We ran r²SCAN+D3(BJ) on HfSSe (space group P3m1, trigonal) (-2.4% biaxial strain in the (0001) plane) and found that its strain component in the direction normal to (0001) is 0.979 %. We ran r²SCAN on HgCdC4N4S4 (space group I-4, tetragonal) (+1.5% uniaxial strain along [100]) and found that its strain energy per atom is 0.284 meV per atom and its uniaxial stress σ (positive in tension) is 0.302 GPa. When ZrTa2Si2 (space group P4/mbm, tetragonal) is calculated with r²SCAN, the a is 6.877 Å, the c lattice constant is 3.486 Å, the density is 10.26 g/cm³ and the average nearest-neighbor distance is 2.575 Å. We ran optB88-vdW on Ca2Rh6GaSnGe2 (space group P-6m2) (remark: doubtful: it includes the strain energy of another functional's geometry) and found that its ΔH_mix relative to CaRh3GaGe (P-6m2) and CaRh3SnGe (P-6m2) is 9.851 meV per atom. When Cd2Hg2ZnSe5 (space group Cm, monoclinic) is calculated with HSE06, the calculated band gap E_g is 0.8 eV. We ran rVV10 on InGa3Te2Se2 (space group R3m) (-0.5% biaxial strain in the (0001) plane) and found that its strain energy per atom is 0.358 meV per atom and its ⟨σ_∥⟩ (tension positive) is -0.390 GPa. When Pt2S3Se (space group Pm, monoclinic) is calculated with r²SCAN+rVV10, the average distance from the Pt site to its 6 nearest neighbors is 2.421 Å. Experiment gives MgGeO3 (Pbca) an optical gap of 5.68 eV (polycrystal, 295 K, diffuse reflectance). We ran r²SCAN on MgGeO3 (space group R32, rhombohedral) and found that its calculated minimum direct band gap is 3.953 eV. When Li2HfCl6 (space group R-3, rhombohedral) (-3% uniaxial strain along [11-20], other dimensions held) is calculated with HSE06+D3 (remark: without LO-TO splitting), the highest optical phonon frequency at Γ is 344 cm-1. We ran PBEsol on CaAuN (space group P4_2/mmc, tetragonal) and found that its cell volume per atom is 17 A^3/atom. When BiAlF6 (space group R-3) is calculated with PET-MAD-S 1.6 (machine-learned potential) (remark: doubtful: it relaxed to a cell whose proportions differ from the given one's by over 8%), the compression modulus is 21 GPa. We ran r²SCAN on Zn5Ag (space group P4/mmm, tetragonal) and found that its cell volume per atom is 15 A^3/atom. When Li2InGaSe4 (space group I-4, tetragonal) is calculated with r²SCAN, the hole conductivity effective mass (directional harmonic mean) is 0.532 m0. We ran PBEsol+SOC on NaGaO2 (space group R3m, rhombohedral) and found that its calculated minimum direct band gap is 3.300 eV. We ran SCAN on La2Au (space group P-3m1) (on the lattice of La2Ir) and found that its DOS within ~0.2 eV of E_F is 1.442 states/eV per atom. We ran r²SCAN on Sr2NF (space group R-3m, rhombohedral) and found that its ΔH_f is -2.1 eV/atom.